Simulation summary

r2SCAN+rVV10 run on WSe2 (P-6m2) finished: hull distance = 27 meV/atom, cohesive energy = 5.19 eV per atom, theoretical density = 8.39 g/cm³, ΔHf (incl. SOC) = -0.562 eV per atom [measured: WSe2 (P63/mmc): cohesive energy 5.13 eV per atom (heats of formation), formation enthalpy -185.3 kJ/mol (298 K); WSe2 (hexagonal, P63/mmc): density 9 g/cm³]
r²SCAN run on orthorhombic ScHfZr4 (Immm) finished: average QTAIM atomic volume of Sc = 12.6 Å3, average QTAIM atomic volume of Hf = 22.7 Å3, average QTAIM atomic volume of Zr = 25.2 Å3
r2SCAN+U run on triclinic Li4FeCrO6 (P1) finished: antiferromagnetic ordering temperature = 61 K, mean-field estimate of the ordering temperature = 126 K, Curie–Weiss θ = 26 K, total magnon bandwidth W_mag = 41 meV, spin-wave velocity along the fastest direction = 4.2 km s⁻¹, velocity of the slowest spin waves = 1.5 km s⁻¹
r²SCAN run on monoclinic SrAlH4I (C2/m) finished: ΔEf = -0.61 eV per atom
r²SCAN run on tetragonal BaSrZn2 (P4/mmm) finished: 5p-projected electron count per Ba site in the occupied bands = 6.0, normalized first moment of the occupied Ba 5p projected density of states about EF = -14.04 eV, 3d-projected electron count per Zn site in the occupied bands = 10, normalized first moment of the occupied Zn 3d projected density of states about EF = -7.20 eV
r2SCAN+rVV10 run on monoclinic PtInTe4 (C2/m) finished: shear modulus = 21.4 GPa, Young's modulus of elasticity = 56.2 GPa, Poisson's coefficient ν = 0.32, theoretical density = 8.19 g/cm³, bulk modulus of elasticity = 46.5 GPa, Ranganathan–Ostoja-Starzewski anisotropy index = 2.3
r²SCAN run on cubic ScTiRu2 (Fm-3m) finished: L* = 78, a* (CIELAB colour) = 2, b* = 0.00, chroma C* = 2
r²SCAN run on tetragonal Y2Pd8As (P4/mmm) finished: ρ × λ (worst axis) = 76.0 ×10⁻¹⁶ Ω m²
r²SCAN run on monoclinic K2(O2)F2 (P21/c) finished: VB effective density of states at 300 K = 1.3e+21 cm⁻³, energy separation to the next valence band of the same spin = 0.00 eV, absolute VBM↑–VBM↓ separation = 0.00 eV
r²SCAN run on Ti3MoC4 (I4/mmm) finished: average Bader charge of Ti = 1.78 e, average Bader charge of Mo = 1.58 e, average Bader charge of C = -1.73 e
r²SCAN run on rhombohedral YSc2Ir9 (R-3m), Ir-193 Mossbauer data finished: average isomer shift relative to Ir metal = 0.93 mm/s
r²SCAN run on β-RbNdMo2O8 finished: energy separation between the two highest valence bands = 0.00 eV
r2SCAN+U+rVV10 run on tetragonal K2WBr6 (I4/m) finished: mean W spin moment together with the spin it induces in its surroundings = 2 Bohr magnetons
r²SCAN run on orthorhombic CaSn (Cmcm) finished: calculated Eg (with SOC) = 0.00 eV
r²SCAN run on monoclinic Cs3Rb2IrO6 (C2/m) finished: calculated band-gap energy = 0.00 eV
r²SCAN run on monoclinic Dy8Rh5C12 (C2/m) finished: plasma frequency = 2.32 eV, rms electron group velocity at EF = 3.96 ×10⁵ m/s, ρ0 × λ = 38.5 ×10⁻¹⁶ Ω m², ħω_p,min = 1.64 eV, maximum plasma energy ħω_p = 2.83 eV, ρ0λ along the best axis = 27.5 ×10⁻¹⁶ Ω m²